Compound  Symmetry  System  Theory  Remark  Result  measured
nickel monoaluminide (NiAl)  R-3m  (10-10)-oriented surface, slab thickness = 6.3 Å  DFT-PBE  -  density of states within about 0.2 eV of the Fermi energy 0.634 states/eV per atom  -
I-gold monobromide  -  -  DFT-PBEsol  -  average high-frequency dielectric constant 5.751; long-wavelength refractive index n<sub>∞</sub> averaged over polarisation directions 2.398  -
Zn<sub>3</sub>SeTe<sub>2</sub>(11-20)  P3m1  slab thickness = 8.5 Å  HSE06@PBE  -  calculated E<sub>gap</sub> 2.56 eV  -
Cu  Fm-3m  (110) surface, 8.9 Å film  DFT-PBE  -  E<sub>vac</sub> − E<sub>F</sub> 4.21 eV  work function = 4.5 eV (single crystal, (110) face, angle-resolved photoemission)
ordered KCl<sub>0.5</sub>Br<sub>0.5</sub>(110)  P4/mmm  slab thickness = 6.6 Å  HSE06@PBE  -  calculated E<sub>gap</sub> 5.74 eV  -
alpha-nickel monosulfide  P6<sub>3</sub>/mmc  -  vdW-DF-C09  -  V/N 13.0 Å³ per atom  volume = 13.71 Å³/atom (300 K, diffraction)
CdBe4SSe4  Imm2  neutral Be vacancy (next to 4 Se), 30-atom cell  PBE+D3(BJ)  doubtful: the moment doesn't fit the electron count, so bands are partly filled on this k-mesh  calculated maximum bandgap in the neighbourhood of the Fermi energy 2.433 eV; calculated energy gap between occupied and unoccupied states 0.000 eV  -
boron nitride (BN)  P-6m2  freestanding sheet, number of layers: 4  r2SCAN+rVV10  -  calculated E<sub>g</sub> (direct) 5.062 eV  BN (hexagonal layered, P63/mmc): smallest direct gap = 6.36 eV (film, 300 K, photocurrent excitation spectroscopy)
TiSeTe  P-6m2  P substituting for Te, 1 in 8  MACE-MPA-0 (machine-learned potential)  doubtful: it includes the strain energy of another functional's geometry  substitution energy E<sub>sub</sub> 0.12 eV  -
o-hafnium dioxide(100)  Pca2<sub>1</sub>  slab thickness = 5.3 Å  DFT-PBE  -  electron affinity 3.06 eV  HfO2 (phase not stated): electron affinity = 2.7 eV
Mo<sub>3</sub>Fe<sub>2</sub>CoB<sub>3</sub>  Amm2  -  LDA (VWN)  -  density of states within about 0.4 eV of the Fermi energy 0.785 states/eV per atom; spin polarization near E<sub>F</sub> -0.21 %; maximum spin magnetic moment on a single atom 0.995 μ_B  -
wurtzite GaP  P63mc  (10-10) surface, 13.3 Å film  DFT-PBEsol  -  γ<sub>surf</sub> 0.76 J/m^2  GaP (F-43m): surface energy = 1.5 J/m² (single crystal, (110) face, indentation bend fracture)